According to hybrid DFT (HSE06), LiSr4B3N6 (space group Im-3m, No. 229) (on the lattice of LiCa4B3N6) has a computed lowest direct bandgap of 4.527 eV. According to DFT-PBEsol, ZnV2O6 (space group C2, No. 5) (remark: doubtful: a label or description may not fit the structure that was computed) has an average high-frequency dielectric constant of 4.610. According to vdW-DF-C09, RhNi2Al3 (space group P4/mmm, No. 123) has a volume per atom of 12.4 Å3/atom. According to SOGGA, AuGaTe2 (space group I-42d) has a lowest optical phonon frequency at Γ (imaginary shown as negative) of 23.63 cm^-1. At the DFT-PBEsol level, VNbGe4 (space group C2/m, No. 12) shows a Debye temperature derived from elastic moduli of 510.6 K. According to hybrid DFT (HSE06), InB4P5 (space group R3m, No. 160) has a computed bandgap of 0.00 eV. When unstrained MgVO3 (Cmmm) is measured, the volume is 13.88 Å³/atom (diffraction). According to HISS, MgVO3 (space group Cmcm) (+1.6% biaxial strain in the (100) plane) has a volume per atom of 14.0 Å3/atom. According to DFT (LDA), ordered TaSi0.5Ge1.5 (space group Cm, No. 8) (remark: doubtful: it includes the strain energy of another functional's geometry) has an enthalpy of formation of -0.31 eV atom⁻¹. According to PET-OMat-S (machine-learned potential), Cs3TaO2S2 (space group Imm2, No. 44) has a Hill-averaged shear modulus G_H of 7.70 GPa, an isotropic Young's modulus in the Voigt–Reuss–Hill (VRH) scheme of 18.65 GPa, a Poisson's ratio (Hill) of 0.211, a longitudinal wave speed c_L in a polycrystal of 2.393 km/s, a polycrystalline transverse sound velocity of 1.449 km/s and a Debye temperature derived from elastic moduli of 141.5 K. At the DFT (r2SCAN) level, Y3Cu (space group P4/mmm, No. 123) shows a D_calc of 5.036 g/cm3, a mean nearest-neighbour (NN) spacing of 3.120 Å, an a-axis length of 3.488 Å, a unit-cell parameter c of 8.952 Å and an average Cu-site bond length (8 nearest neighbors) of 2.998 Å. At the PBEsol+DMFT level, Pt2Pd2Mg (space group Immm, No. 71) shows a largest screened d-shell local moment in the paramagnetic phase of 0.047 μ_B, a largest unscreened (instantaneous) d-shell local moment of 0.672 μ_B and a quasiparticle mass renormalisation of 1.042. According to HSE06+D3(BJ), Bi7AsS12 (space group Pm, No. 6) has a computed bandgap of 1.81 eV. At the MACE-MPA-0 (machine-learned potential) level, ordered Ca0.75Sr0.25O (space group Cmmm, No. 65) shows an enthalpy of formation of -3.01 eV atom⁻¹. According to r2SCAN+D4, GaBNSb (space group Cm, No. 8) has a computed bandgap of 0.00 eV. At the DFT-PBEsol level, In2GaSb2As (space group P3m1, No. 156) shows an enthalpy of formation of -0.12 eV atom⁻¹. At the optB88-vdW level, BaTi2Ir2 (space group I4/mmm) shows a D(E) averaged from about 0.2 eV below to about 0.2 eV above E_F of 0.995 states/eV per atom. At the hybrid DFT (HSE06) level, MgSnSi2Sb4 (space group I-4, No. 82) (remark: doubtful: it includes the strain energy of another functional's geometry) shows an enthalpy of formation of 0.14 eV atom⁻¹. According to SevenNet-l3i5 (machine-learned potential), Zr2SiGeO8 (space group I-4m2, No. 119) (+1% biaxial strain in the (110) plane) has a volume per atom of 11.9 Å3/atom. According to DFT (LDA), LuPd4In (space group F-43m, No. 216) (on the lattice of LuCu4In) has a D(E) averaged from about 0.2 eV below to about 0.2 eV above E_F of 0.479 states/eV per atom. At the DFT-PBEsol level, W2N (space group P63/mmc, No. 194) (+1.6% biaxial strain in the (0001) plane) (remark: without LO-TO splitting) shows a highest optical phonon frequency at Γ of 561 cm^-1. At the HSE06+D3 level, SiCl3 (space group R-3) (at 8 GPa) shows a lowest optical phonon frequency at Γ (imaginary shown as negative) of 61.86 cm^-1. At the DFT-PBEsol level, δ-AuSn shows a lowest optical phonon frequency at Γ (imaginary shown as negative) of 53.57 cm^-1. At the DFT (LDA) level, Cu2CdSiSTe2Se (space group Cm) shows a volume per atom of 23.0 Å3/atom. According to DFT (r2SCAN), Lu2NiZnSi2 (space group Pmm2, No. 25) has a volume per atom of 17.5 Å3/atom.